Calculated properties

IrCu4Ag (space group No. 156) by DFT (PBEsol) → lowest optical phonon at the zone centre (negative if imaginary) 44.06 cm⁻¹
Ru4Co5 (space group No. 139) by GAM → formation energy 0.20 eV/atom
MgCuCl3 (space group No. 148) by PET-OMAD-S (machine-learned potential) (remark: without LO-TO splitting) → highest zone-center phonon 315 cm-1
bismuth scandium oxide (BiScO3) (space group No. 161) by DFT (PBEsol) (remark: doubtful) → hole mass (harmonic mean over directions) 1.809 m_e
Be3CdHg3S7 (space group No. 160), uniaxial [0001] strain of +0.5% by DFT (PBEsol) (remark: doubtful: the gap is so narrow that the bands may be inverted) → hole mass (harmonic mean over directions) 0.197 m_e
NbO (space group Pm-3m), +1.5% uniaxial strain along [111] by DFT (PBEsol) → volume 12.3 Å³/atom [observed: unstrained NbO (Pm-3m): volume = 12.44 Å³/atom (diffraction)]
YAgSe2 (space group No. 113) by DFT (LDA) (remark: doubtful: it includes the strain energy of another functional's geometry) → formation energy -1.23 eV/atom
LaPtAu2 (space group No. 15), pressurized to 1.5 GPa by AM05 → calculated band gap 0.00 eV
Nb2CoAl3 (space group R-3m) by N12 → volume 14.3 Å³/atom
Swarts reagent (SbF3) (space group No. 194) by DFT (r2SCAN) (remark: doubtful: two programs disagree under PBEsol) → refractive index at 193 nm 2.673 [observed: SbF3 (Ama2): refractive index = 1.574 (at 589 nm, least principal value)]
gray arsenic, (0001)-plane biaxial strain: +2.4% by PBEsol+D3(BJ) → volume 20.4 Å³/atom [observed: unstrained As (R-3m): volume = 21.52 Å³/atom (299 K, diffraction)]
PtIr2Si2 (space group P-3m1) by TM → density of states within about 0.2 eV of the Fermi level 0.480 states/eV per atom
In5As3S3 (space group No. 25) by hybrid DFT (HSE06) → lattice constant a 4.190 Å, lattice constant b 12.55 Å, lattice constant c 6.009 Å, density 4.705 g/cm³, mean distance to the nearest neighbour 2.512 Å, shortest distance from S to its first shell of neighbours 2.394 Å
Co3PdNi4 (space group No. 12), (100)-plane biaxial strain: +2% by MGGAC (remark: doubtful: the run may have ended in a false, metastable or unconverged electronic or spin state) → density of states within about 0.2 eV of the Fermi level 1.004 states/eV per atom, spin polarisation near the Fermi level -73.20 %, largest spin moment on one atom 2.083 μB
Ag2ZnSiO4 (space group Pc), +1.5% biaxial strain in the (010) plane by DD-PBE0 → calculated smallest direct gap 2.653 eV
W5Mo7 (space group No. 10), (001)-plane biaxial strain: -1% by DFT (PBEsol) (remark: doubtful) → density of states within about 0.4 eV of the Fermi level 0.557 states/eV per atom